Computed values

With SCAN, we obtain for BaIrO3 (space group Pm-3m) a formation energy of -1.73 eV per atom.
Calculations on USi2 (space group I41/amd) with BEEF-vdW, with its ensemble's spread yield a formation energy of -0.40 eV per atom. Experiment gives it a formation enthalpy of -0.451 eV/atom (direct-reaction calorimetry).
With AM05, we obtain for rock-salt BaS (space group Fm-3m) a computed band gap of 2.16 eV. Experimentally, it has a band gap of 3.81 eV (NaCl structure, 2 K, indirect, X-Gamma).
Calculations on rock salt AgCl (space group Fm-3m, No. 225) with r2SCAN meta-GGA yield a bulk modulus of 50 GPa. When it is measured, the bulk modulus is 43.41 GPa (rock salt, 295 K, adiabatic, from single-crystal elastic constants, ultrasonic pulse).
Calculations on CsInCl3 (space group I4/m, No. 87) with HSE06 hybrid DFT yield a volume of 33.4 Å³ per atom.
With GGA-PBE, we obtain for Ti5Ge3 (space group P63/mcm, No. 193) a net magnetic moment of 0.00 μB per atom.
Calculations on Ba4Ru3O10 (space group Cmce, No. 64) with r²SCAN+D3 yield a lattice constant a of 5.758 Å, a lattice constant b of 13.230 Å and a lattice constant c of 13.047 Å. Experiment gives it a = 5.767, b = 13.245, c = 13.064 Å (10 K, neutron powder diffraction, on the paper's own axes).
With HSE06 hybrid DFT, we obtain for Ag7PbP3S12 (space group P21/c) (remark: it relaxed far from the starting structure) a lattice constant a of 10.930 Å, a lattice constant b of 10.155 Å, a lattice constant c of 21.604 Å and a cell angle β of 119.14 degrees.
Calculations on lacunar spinel AlV4S8 (space group F-43m, No. 216) with SCAN yield a volume of 17.4 Å³ per atom.
Calculations on Y5Pb3 (space group P63/mcm, No. 193) with GGA-PBEsol yield a volume of 28.4 Å³ per atom.
Calculations on B2 CsI with vdW-DF3-opt2 yield a computed band gap of 3.84 eV. Experimentally, it has a band gap of 6.2 eV.
With rVV10, we obtain for NiPS3 (space group C2/m, No. 12) (remark: in its own antiferromagnetic order) a net magnetic moment of 0.00 μB per atom.